Computed values

Crystal & Space group & System & measured & Theory & Remark & Result \\
\hline
ordered Mg$_{0.5}$Zn$_{0.5}$S$_{0.25}$Se$_{0.75}$ & P3m1 & [11$\bar{2}$0] axis strained uniaxially by +1% & - & PBEsol & - & static dielectric constant 8.8 \\
ZrGe (zirconium monogermanide) & Fm$\bar{3}$m & - & - & PET-OMAD-S (machine-learned potential) & - & speed of sound (longitudinal, polycrystalline) 5.085 km s⁻¹; isotropic aggregate V$_{S}$ 2.629 km s⁻¹; Debye temperature derived from elastic moduli 324.1 K \\
TaPd$_{2}$Ni & P4/mmm & -2.4% equibiaxial strain in (001) & - & r2SCAN & without LO-TO splitting & highest Γ-point phonon frequency 248 1/cm \\
TiNiSi$_{4}$ & R$\bar{3}$m & - & - & PBEsol+DMFT & - & largest local d moment surviving at long times in the paramagnet 0.137 Bohr magnetons; largest instantaneous d-shell moment m$_{inst}$ 1.649 Bohr magnetons; quasiparticle mass renormalization 1.127 \\
LiSi & P3m1 & - & - & LDA & - & N(E) within ~0.2 eV of E$_{F}$ 0.110 states/eV per atom \\
YZr$_{4}$O$_{9}$ & P1 & - & - & r2SCAN+D3(BJ) & - & average volume per atom 12.1 Å³/atom \\
HfTa2WO10 & P4mm & +1.8% shear strain between [110] and [001] & - & CHGNet 0.3.0 (machine-learned potential) & - & lowest ω$_{opt}$(Γ) (< 0 if imaginary) 23.88 1/cm \\
TaRuRh$_{2}$ & P4/mmm & - & - & BEEF-vdW & - & formation energy -0.46 eV per atom \\
SrGa$_{2}$H$_{2}$ & P$\bar{3}$m1 & - & a = 4.393, c = 4.699 Å & PBEsol & - & lattice constant a 4.354 Å; c 4.581 Å; mass density 5.057 g cm⁻³; average nearest-neighbor distance 1.864 Å \\
BaMn$_{2}$Bi$_{2}$ & P$\bar{3}$m1 & - & - & PBEsol & not the ground state & formation energy 0.08 eV per atom \\
AuBS$_{2}$ & I$\bar{4}$2d & - & - & rev-vdW-DF2 & - & average volume per atom 16.0 Å³/atom \\
NiPd2Sn & P4/mmm & - & - & PBEsol & - & N(E) within ~0.4 eV of E$_{F}$ 0.654 states/eV per atom; polycrystalline shear modulus in the Voigt-Reuss-Hill approximation 72.50 GPa; E$_{Hill}$ 191.8 GPa; highest Γ-point phonon frequency of the simulation cell 246.4 1/cm; mixing energy relative to Pd$_{3}$Sn and Ni$_{3}$Sn in the Pm$\bar{3}$m structure 35.39 meV per atom; Poisson's ratio from the Hill-averaged bulk and shear moduli 0.323 \\
Zr$_{2}$InN & R$\bar{3}$m & - & - & r2SCAN+SOC & - & average volume per atom 17.5 Å³/atom \\
Sc$_{2}$SbS & P$\bar{6}$m2 & - & - & optPBE-vdW & - & formation energy -1.40 eV per atom \\
RuPdO2 & R-3m & - & - & PBEsol+DMFT & - & computed E$_{gap}$ 0.00 eV \\
AuGaTe$_{2}$ & P1 & - & - & HSE06 & doubtful: it relaxed to a cell whose proportions differ from the given one's by over 8% & average volume per atom 32.2 Å³/atom \\
Cu10SnGe & C2/m & at 6 GPa & - & HISS & - & average volume per atom 12.4 Å³/atom \\
LiAg$_{2}$Ga$_{3}$O$_{6}$ & C2/m & - & - & MVS & - & m$_{e}$* 0.43 m0 \\
Sr$_{2}$In$_{2}$O$_{2}$Te$_{3}$ & C2/m & - & - & r2SCAN+D4 & doubtful & ε$_{∞}$ (isotropic average) 8.257; direction-averaged n(0) 2.873 \\
InGaSeS & Pm & - & - & HLE16 & doubtful & ε$_{∞}$ (isotropic average) 5.734; direction-averaged n(0) 2.395 \\
FrAg$_{3}$S$_{2}$ & P$\bar{3}$m1 & - & - & PET-MAD-S 1.6 (machine-learned potential) & doubtful: it relaxed to a cell whose proportions differ from the given one's by over 8% & average volume per atom 32.1 Å³/atom \\
Ca$_{2}$ZnTe$_{3}$ & P6$_{3}$22 & - & - & AM05 & - & average volume per atom 29.4 Å³/atom \\
Cs$_{2}$NaRhCl$_{6}$ & Fm$\bar{3}$m & - & - & HSE06 & - & computed smallest direct gap 2.895 eV \\
BeHgZn2S4 & R3m & +1.5% uniaxial strain along [1-100], other dimensions held & - & DD-RSH-CAM & - & computed E$_{gap}$ 2.44 eV \\
BeLiVO$_{4}$ & I$\bar{4}$ & - & - & LDA & - & static dielectric constant 7.3 \\
Ta4RuCo & I422 & - & - & PBEsol & - & N(E) within ~0.2 eV of E$_{F}$ 0.923 states/eV per atom; polycrystalline shear modulus in the Voigt-Reuss-Hill approximation 66.79 GPa; E$_{Hill}$ 183.3 GPa; C$_{11}$ 342.4 GPa; C$_{12}$ 209.1 GPa; C$_{13}$ 169.7 GPa \\
MgCd2ZnTe4 & R3m & - & - & r2SCAN & - & lowest ω$_{opt}$(Γ) (< 0 if imaginary) 24.64 1/cm \\
PtIn & R$\bar{3}$m & - & - & HSE06 & - & N(E) within ~0.4 eV of E$_{F}$ 0.278 states/eV per atom; highest Γ-point phonon frequency of the simulation cell 148.9 1/cm \\
Cs$_{2}$MgH$_{4}$ & I4/mmm & [100] axis strained uniaxially by -1.6% & unstrained Cs2MgH4 (Pnma): volume = 23.59 Å³/atom (diffraction) & PBEsol & - & average volume per atom 18.5 Å³/atom \\
Au$_{2}$HPS$_{4}$ & P1 & +2% equibiaxial strain in (001) & - & r2SCAN & - & lattice constant a 6.281 Å; b-axis length 6.292 Å; c 6.300 Å; mass density 4.649 g cm⁻³; average nearest-neighbor distance 1.944 Å; smallest first-neighbour distance of hydrogen 1.352 Å \\
La4N2S3 & C2/c & +1.5% uniaxial strain along [010] & - & r2SCAN+D3(BJ)-ATM & - & ε$_{∞}$ (isotropic average) 6.312; direction-averaged n(0) 2.512 \\
Ag$_{2}$SnCdCl$_{6}$ & R3 & - & - & r2SCAN & doubtful & m$_{e}$* 0.70 m0 \\